DFT results

DFT-PBEsol predicts that the (10-10) surface of ordered Sc0.5In0.5N (R-3m) (5.6 Å film) has a work function φ of 4.65 eV.
DFT-PBE predicts that the (10-10) surface of SiO2 (R32) (4.6 Å film) has a CBM depth below vacuum of 3.40 eV. As measured, SiO2 (amorphous) has an electron affinity of 0.9 eV (298 K).
DFT-PBE predicts that the (010) surface of Ga5P4As (Cm) (5.9 Å film) has a surface formation energy of 0.75 J/m^2.
PET-OMAD-S (machine-learned potential) predicts that MoO3 (Pm-3m) has a volume of 13.6 Å^3/atom. As measured, MoO3 (Pnma) has a volume of 12.69 Å³/atom (diffraction).
vdW-DF-cx predicts that the (11-20) surface of delafossite CuInO2 (R-3m) (8.4 Å film) has an E_vac − E_VBM of 4.64 eV.
PBE+D3(BJ) gives the (110) surface of InGa2As3 (Cmc2_1) (8.0 Å film) a computed bandgap of 1.34 eV.
PBE+D3(BJ) predicts that the (11-20) surface of AlB3P2As2 (R3m) (3.4 Å film) has a CBM depth below vacuum of 3.99 eV.
DFT-PBEsol gives GeSe2 (Fdd2) a volume of 28.9 Å^3/atom.
PET-OMAD-S (machine-learned potential) predicts that TiMo3N4 (P-6m2) has a Hill shear modulus of 204.0 GPa, a Young's modulus E in the Hill approximation of 504.0 GPa, an elastic stiffness constant C11 of 553.0 GPa, an elastic stiffness constant C12 of 181.2 GPa, an elastic stiffness constant C13 of 181.4 GPa and an elastic stiffness constant C33 of 669.6 GPa.
TPSS predicts that NaCl-type InAs (remark: doubtful) has an average DOS within approximately ±0.4 eV of the Fermi level of 0.507 states/eV per atom.
WC gives the (110) surface of WP (I4_1md) (4.5 Å film) an average DOS within approximately ±0.2 eV of the Fermi level of 0.621 states/eV per atom.
DFT-PBE predicts that Ti2AlN (P6_3/mmc) (remark: doubtful: it includes the strain energy of another functional's geometry) has an enthalpy of formation of -1.28 eV per atom.
optB88-vdW predicts that a 2D sheet of HfPtSe2Te2 (Pm) (2 layers) has an average DOS within approximately ±0.2 eV of the Fermi level of 0.213 states/eV per atom.
DFT-PBEsol predicts that the (110) surface of NaSi2N3 (Cmc2_1) (4.8 Å film) has a computed bandgap of 2.81 eV.
PBE+D3(BJ) predicts that orthorhombic SiP (Cmc2_1) has a volume of 19.6 Å^3/atom. In the lab, it shows a volume of 20.64 Å³/atom (293 K, diffraction).
PBE+D4 predicts that the (110) surface of fluorite-type Al2Cu (Fm-3m) (6.1 Å film) has a work function φ of 4.53 eV.
DFT-PBE predicts that W3Ge2Si4 (C2/m) has a bulk elastic modulus of 201 GPa.
DFT-PBE gives Y2TaNbO8 (C2) a directionally averaged hole effective mass (harmonic mean) of 1.814 m0, a Hill shear modulus of 63.33 GPa, a Young's modulus E in the Hill approximation of 165.4 GPa, an ω_max(Γ) of the simulation cell of 790.7 cm⁻¹, an YNbO4–YTaO4 mixing energy (C2/c endmembers as reference) of 0.458 meV/atom and a Hill-averaged Poisson ratio of 0.306.
PET-OMat-S (machine-learned potential) gives Ta3VNb2N6 (P31m) a volume of 11.3 Å^3/atom.
PET-MAD-S 1.6 (machine-learned potential) predicts that MgZnO2 (P-4m2) has a Hill shear modulus of 44.84 GPa, a Young's modulus E in the Hill approximation of 121.0 GPa and a ZnO–MgO mixing energy (F-43m endmembers as reference) of -6.073 meV/atom.
DFT-PBE predicts that the As_{Ga} (q = 0) defect (next to 3 As and 1 P) in CuPt-ordered GaP0.5As0.5 (28-atom cell) has an average outward movement of the atoms coordinating the defect site of 0.133 Å and a largest displacement magnitude among host-lattice atoms of 0.229 Å.
DFT-r2SCAN predicts that the (10-10) surface of Sc2InN3 (P-3m1) (5.6 Å film) has a work function φ of 2.89 eV.
DFT-PBEsol gives CsRbPdBr3Cl3 (C2) (remark: doubtful: the cell and its end members may not have kept one structure) a CsRbPdCl6–CsRbPdBr6 mixing energy (F-43m endmembers as reference) of 3.200 meV/atom.
DFT-PBEsol gives the (111) surface of Ru (Fm-3m) (6.5 Å film) a work function φ of 5.20 eV. In the lab, Ru (hcp, P63/mmc) shows a work function of 4.52 eV (photoelectric).